At the LDA level, tetragonal cadmium aluminum selenide (CdAl2Se4) [I-42m, No. 121] shows a volume of 25 Å³/atom. In the lab, CdAl2Se4 (I-4) shows a volume of 25.20 Å³/atom (diffraction).
According to r2SCAN, CdZn4O5 [R3m] has a volume of 13 Å³/atom.
According to HSE06, rhombohedral CdScSbTe [R3m, No. 160] has a volume of 36 Å³/atom.
According to r2SCAN, cubic Ta3Hg [Pm-3n, No. 223] has a volume of 18 Å³/atom.
According to LDA, trigonal Zr3S2Se4 [P-3m1, No. 164] (under biaxial strain of -2% in the (0001) plane) has a volume of 22 Å³/atom.
At the EAM (force field) level, orthorhombic W3Ag [Immm, No. 71] (remark: doubtful: it relaxed to a cell whose proportions differ from the given one's by over 8%) shows a volume of 17 Å³/atom.
At the rev-vdW-DF2 level, tetragonal LuCoIrGe2 [I-4m2, No. 119] (under biaxial strain of +0.75% in the (001) plane) shows a volume of 17 Å³/atom.
At the SOGGA level, cubic ordered Nb3Al0.5Ga0.5 [Pm-3, No. 200] shows a volume of 17 Å³/atom.
At the SCAN+rVV10 level, corundum-type iridium(III) oxide shows a volume of 11 Å³/atom.
According to r2SCAN, orthorhombic MoRuIrSi3 [Pmm2, No. 25] has a volume of 16 Å³/atom.
According to r2SCAN, orthorhombic ordered Sr0.5Ca0.5SnO3 [Imm2, No. 44] has a volume of 13 Å³/atom.
According to HSE06, tetragonal K2SeI4 [I4/mmm, No. 139] has a volume of 45 Å³/atom.
According to r2SCAN, monoclinic CaMg5Se6 [C2/m, No. 12] has a volume of 21 Å³/atom.
At the PET-OMat-S (machine-learned potential) level, cubic MnGa [P2_13, No. 198] shows a volume of 14 Å³/atom.
At the HSE03 level, B2 cobalt aluminide [Pm-3m, No. 221] (under biaxial strain of +2% in the (111) plane) shows a volume of 11 Å³/atom.
According to r2SCAN, orthorhombic Ca2AsF [Pmmn, No. 59] has a volume of 22 Å³/atom.
According to PBEsol, hexagonal silver aluminate (AgAlO2) [P6_3/mmc, No. 194] (+1.5% uniaxial deformation along [1-100]) has a volume of 11 Å³/atom. In the lab, unstrained AgAlO2 (P63/mmc) shows a volume of 11.09 Å³/atom (diffraction).
At the HSE06 level, tetragonal SrCuO2 (under biaxial strain of -1.6% in the (001) plane) shows a volume of 13 Å³/atom.
According to HSE06, tetragonal CaCuTeF [P4/nmm, No. 129] (under biaxial strain of -0.75% in the (001) plane) has a volume of 19 Å³/atom.
According to r2SCAN-L, orthorhombic KScTi2O6 [Imm2, No. 44] has a volume of 11 Å³/atom.
According to PBEsol, hexagonal ZrPtAl [P6_3/mmc, No. 194] has a volume of 17 Å³/atom.
At the MS2 level, rhombohedral AuGeAs [R3m, No. 160] shows a volume of 24 Å³/atom.
According to MACE-MPA-0 (machine-learned potential), Zr2InAl [I-4m2] has a volume of 21 Å³/atom.
At the MS0 level, L12 NbRh3 (under biaxial strain of -1% in the (111) plane) shows a volume of 14 Å³/atom. Experimentally, unstrained NbRh3 (Pm-3m) has a volume of 14.34 Å³/atom (diffraction).